Li<sub>4</sub>Ca<sub>3</sub>O<sub>2</sub>(BO<sub>3</sub>)<sub>2</sub> (space group C2/m); r²SCAN; computed least direct gap 4.92 eV
Ba2MnSnO6 (space group R-3m); r²SCAN; density 6.53 g/cm³; energy above competing phases 75 meV/atom; cohesive energy 5.23 eV/atom
MnFeF<sub>5</sub> (space group Ima2); r²SCAN+U; volume 11.9 Å³ per atom
LiVO2 (space group C2/m); r²SCAN+U; density 4.17 g/cm³ [expt.: LiVO2 (R-3m): density = 4.4 g/cm³]
KZnAs (space group P-6m2); r²SCAN; bulk modulus 36 GPa
CuCrF6 (space group R-3); r²SCAN+U; formation energy -2.38 eV per atom
LaH(CN<sub>2</sub>) (space group P2<sub>1</sub>/m); PBEsol; volume 12.7 Å³ per atom
Hg<sub>2</sub>TeI<sub>2</sub> (space group P4<sub>1</sub>2<sub>1</sub>2); r²SCAN+rVV10; volume 37.5 Å³ per atom
L-Mg<sub>2</sub>NF; r²SCAN; volume 10.9 Å³ per atom [expt.: volume = 11.00 Å³/atom (diffraction)]
Mo; r²SCAN; formation energy 0.00 eV per atom
Cs<sub>2</sub>GeI<sub>6</sub> (space group Fm-3m); HSE06; computed band gap 0.33 eV
Ca<sub>2</sub>NiO<sub>4</sub> (space group I4/mmm); r²SCAN; volume 11.3 Å³ per atom
ordered Ba<sub>0.75</sub>Sr<sub>0.25</sub>I<sub>2</sub> (space group I4/mmm); r²SCAN; net magnetic moment 0.00 μB per atom
shandite Co<sub>3</sub>Sn<sub>2</sub>S<sub>2</sub>; r²SCAN; net magnetic moment 0.14 μB per atom [expt.: saturation moment per atom = 0.1412 μB (single crystal, 50 K, saturation magnetisation from M-H loop)]
zinc blende MgO; r²SCAN+U; net magnetic moment 0.00 μB per atom
Sc<sub>2</sub>PtSn<sub>2</sub> (space group C2/m); a learned potential, which relaxed it where DFT didn't; volume, as a learned potential alone relaxes it 21.09 Å³ per atom; formation energy, as a learned potential alone relaxes it -0.851 eV per atom; energy above rivals, as a learned potential alone relaxes it 87 meV per atom